{"formula": "HfZrB4", "sg": "P6/mmm", "expt.": "HfZrB4 (alloy, P6/mmm): Young's modulus = 528.2 GPa (98% dense, micro-indentation)", "xc": "DFT-PBEsol", "density of states within about 0.2 eV of the Fermi level [states/eV per atom]": 0.108, "shear modulus (Hill average) [GPa]": 248.5, "Young's modulus (Hill average) [GPa]": 563.3, "elastic constant C11 [GPa]": 602.9, "elastic constant C12 [GPa]": 64.87, "elastic constant C13 [GPa]": 127.7}
{"formula": "Sc2AlN3", "sg": "Immm", "xc": "DFT (r2SCAN)", "computed smallest direct gap [eV]": 2.039}
{"formula": "HfCoCuAl", "sg": "Pmm2", "case": "on the lattice of TiCoCuAl", "xc": "hybrid DFT (HSE06)", "density of states within about 0.2 eV of the Fermi level [states/eV per atom]": 0.441, "mean Fermi velocity [10⁵ m/s]": 5.321}
{"formula": "CsBaBr3", "sg": "I4/mcm", "xc": "DFT (r2SCAN)", "volume [Å³ per atom]": 46.3}
{"formula": "LiBrF6", "sg": "R-3m", "xc": "hybrid DFT (HSE06)", "energy of formation [eV per atom]": -1.30}
{"formula": "Ca2Co4B4ON", "sg": "Cmmm", "case": "-2.4% uniaxial strain along [100]", "xc": "DFT-PBEsol", "density of states within about 0.4 eV of the Fermi level [states/eV per atom]": 0.502, "energy relative to the unstrained cell [meV/atom]": 6.249, "uniaxial stress, positive in tension [GPa]": -8.569}
{"formula": "TaNiSi", "sg": "C2/m", "xc": "HSE03", "computed band gap [eV]": 0.00}
{"formula": "SnTiGe2Te2", "sg": "P4mm", "xc": "DFT-PBEsol", "bulk modulus [GPa]": 73}
{"formula": "Nb6Cu3Ag", "sg": "Amm2", "case": "-2.25% biaxial strain in the (010) plane", "xc": "DFT (r2SCAN)", "lowest optical phonon at the zone centre (negative if imaginary) [cm⁻¹]": 48.06}
{"formula": "Pb3Sn2SeTe4", "sg": "I4mm", "case": "at 1.5 GPa", "xc": "DFT-PBEsol", "lowest optical phonon at the zone centre (negative if imaginary) [cm⁻¹]": 13.33}
{"formula": "AgH (silver hydride)", "sg": "P63/mmc", "xc": "DFT-PBEsol", "remark": "without LO-TO splitting", "top optical phonon [cm⁻¹]": 992}
{"formula": "LaTiSiGe2", "sg": "I-4m2", "case": "on the lattice of LaTiAlGe2", "xc": "hybrid DFT (HSE06)", "computed band gap [eV]": 0.00}
{"formula": "VIr7", "sg": "Fm-3m", "xc": "GFN1-xTB (tight binding)", "remark": "without LO-TO splitting", "top optical phonon [cm⁻¹]": 156}
{"formula": "TiAuZn", "sg": "P63/mmc", "xc": "DFT (r2SCAN)", "resistivity at 300 K [μΩ cm]": 33.2}
{"formula": "Ba4BiAsO8", "sg": "Cmmm", "case": "+1.5% uniaxial strain along [100], other dimensions held", "xc": "r²SCAN-L", "energy relative to the unstrained cell [meV/atom]": 1.479, "uniaxial stress, positive in tension [GPa]": 2.346}
{"formula": "In3P2As", "sg": "C222", "xc": "DFT-PBEsol", "volume [Å³ per atom]": 26.3}
{"formula": "HfTiAuCu", "sg": "P4mm", "xc": "DFT-PBEsol", "computed band gap [eV]": 0.00}
{"formula": "CaPdGa6", "sg": "P4/mmm", "case": "on the lattice of CaPdAl6", "xc": "DFT-PBEsol", "density of states within about 0.2 eV of the Fermi level [states/eV per atom]": 0.305}
{"formula": "RbMgBi", "sg": "P4/nmm", "case": "-2.25% biaxial strain in the (110) plane", "xc": "PET-OMat-S (machine-learned potential)", "energy relative to the unstrained cell [meV/atom]": 4.615, "mean in-plane stress, positive in tension [GPa]": -0.938}
{"formula": "BaCaY4O8", "sg": "F-43m", "xc": "DFT-PBEsol", "mean electronic relative permittivity": 3.886, "long-wavelength refractive index (mean over directions)": 1.971, "birefringence (extraordinary less ordinary index)": 0.000}
{"formula": "MnAgZnIn", "sg": "P4mm", "case": "-0.75% uniaxial strain along [110]", "xc": "DFT-PBEsol", "remark": "doubtful: it relaxed to a cell whose proportions differ from the given one's by over 8%", "volume [Å³ per atom]": 15.9}
{"formula": "Zn6SeSTe4", "sg": "I222", "case": "-0.8% biaxial strain in the (010) plane", "xc": "DFT-PBEsol", "volume [Å³ per atom]": 22.7}
{"formula": "Bi3SbSe2Te4", "sg": "R3m", "xc": "r²SCAN+rVV10", "computed band gap [eV]": 0.69}
{"formula": "SrTi2N3", "sg": "Immm", "xc": "hybrid DFT (HSE06)", "computed band gap [eV]": 0.00}